Computed values

Within PET-MAD-S 1.6+D3(BJ) (machine-learned potential), Zn₂MgS₂Te (space group P3m1) is found to have a polycrystalline shear modulus in the Voigt-Reuss-Hill approximation of 25.32 GPa, a VRH Young's modulus of 66.58 GPa, a C11 of 100.7 GPa, a C12 of 41.32 GPa, a C13 of 37.42 GPa and a C33 of 105.4 GPa. TaSrO₃ (space group Imma) was studied in AM05, where its density of states within about 0.4 eV of the Fermi energy equals 0.230 states/eV per atom. Bi₂Sr₂O₇ (space group Imma) (+0.5% (010) biaxial strain) was studied in MACE-MPA-0 (machine-learned potential), where its energy difference ΔE with respect to the unstrained lattice equals 0.402 meV per atom and its ⟨σ_∥⟩ (tension positive) equals 0.809 GPa. Pd2Zn3 (space group R-3m) was studied in WC, where its density of states within about 0.2 eV of the Fermi energy equals 0.196 states/eV per atom. Within GGA-PBEsol, ordered Ga₀.₇₅Al₀.₂₅N (space group Pm) is found to have an average volume per atom of 11.1 A^3/atom. Within HSE, ScYCS (space group R3m) is found to have a calculated VBM–CBM gap of 0.39 eV. NaHTe (space group P2₁/m) was studied in PET-OMat-S (machine-learned potential) (remark: without LO-TO splitting), where its highest phonon wavenumber at q = 0 (without LO–TO splitting) equals 1967 cm-1. Within HISS, SnHf₂S₃Se₃ (space group P3m1) is found to have a calculated VBM–CBM gap of 1.19 eV. Within r²SCAN, CuBS2 (space group I-42d) (-1% uniaxial strain along [110]) is found to have a unit-cell parameter a of 4.962 Å, a lattice parameter c of 9.091 Å, a crystal density of 4.110 g/cm³, a mean nearest-neighbor separation of 2.021 Å, a shortest S–neighbor distance in the first coordination shell of 1.944 Å and a largest S–ligand distance in the first coordination shell of 1.950 Å. In the lab, unstrained CuBS2 (I-42d) shows a = 5.044, c = 8.947 Å (powder X-ray diffraction). W₂NbS₄ (space group C2/m) was studied in r²SCAN, where its lowest Γ-point phonon frequency excluding acoustic modes (imaginary reported as negative) equals 136.3 cm-1. Within DD-RSH-CAM, BeMgCsI₅ (space group P1) is found to have a calculated min. direct gap of 6.206 eV. Ag₂PbS₂ (space group P-3m1) was studied in GGA-PBEsol (remark: without LO-TO splitting), where its highest phonon wavenumber at q = 0 (without LO–TO splitting) equals 249 cm-1. ZrYBa₂O₆ (space group C2/m) was studied in r²SCAN, where its average volume per atom equals 15.9 A^3/atom. InGa3PSb3 (space group P3m1) (-2% uniaxial strain along [1-100]) was studied in r2SCAN+rVV10, where its density of states within about 0.2 eV of the Fermi energy equals 0.068 states/eV per atom, its energy difference ΔE with respect to the unstrained lattice equals 2.793 meV per atom and its uniaxial stress (tension positive) equals -1.601 GPa. Within OFR2, Zr₄BN₃ (space group Pm-3m) is found to have an average volume per atom of 12.5 A^3/atom. Ga₂W (space group R-3m) was studied in WC, where its E_form equals 0.56 eV/atom. Mo₂W (space group P-1) was studied in r²SCAN, where its unit-cell parameter a equals 2.740 Å, its unit-cell parameter b equals 5.233 Å, its lattice parameter c equals 6.870 Å, its crystal density equals 13.22 g/cm³, its mean nearest-neighbor separation equals 2.729 Å and its shortest Mo–neighbor distance in the first coordination shell equals 2.729 Å. LiAgGa2S4 (space group I-42m) was studied in GGA-PBEsol, where its lowest Γ-point phonon frequency excluding acoustic modes (imaginary reported as negative) equals 60.11 cm-1. Within HSE03, MoGeSi (space group Fdd2) is found to have a density of states within about 0.2 eV of the Fermi energy of 0.121 states/eV per atom. ordered BaS₀.₅Te₀.₅ (space group P4/mmm) was studied in PET-OMat-S+D3(BJ) (machine-learned potential), where its average volume per atom equals 38.0 A^3/atom. B₃N₂P (space group I-4m2) was studied in vdW-DF3-opt1, where its polycrystalline shear modulus in the Voigt-Reuss-Hill approximation equals 250.7 GPa, its VRH Young's modulus equals 572.6 GPa, its C11 equals 600.8 GPa, its C12 equals 48.98 GPa and its C13 equals 136.0 GPa. Within r²SCAN, InGaAsSb (space group P4mm) (+0.75% biaxial strain in the (001) plane) is found to have a density of states within about 0.2 eV of the Fermi energy of 0.345 states/eV per atom, a mean Fermi velocity ⟨v_F⟩ of 8.396 10⁵ m/s, an unscreened plasma energy averaged over polarisation directions of 5.345 eV, an ab-plane unscreened plasma frequency of 6.389 eV, a Drude plasma frequency for light polarized along c of 2.019 eV and a ⟨ρλ⟩ (orientational average) of 16.66 10⁻¹⁶ Ω m². PdCaF₆ (space group Fm-3m) (using the SrPdF₆ cell parameters) was studied in HSE, where its calculated VBM–CBM gap equals 4.28 eV. FeCo2Pb (space group Fm-3m) (on the lattice of FeCo2Ge) was studied in GGA-PBEsol, where its lowest Γ-point phonon frequency excluding acoustic modes (imaginary reported as negative) equals 224.0 cm-1.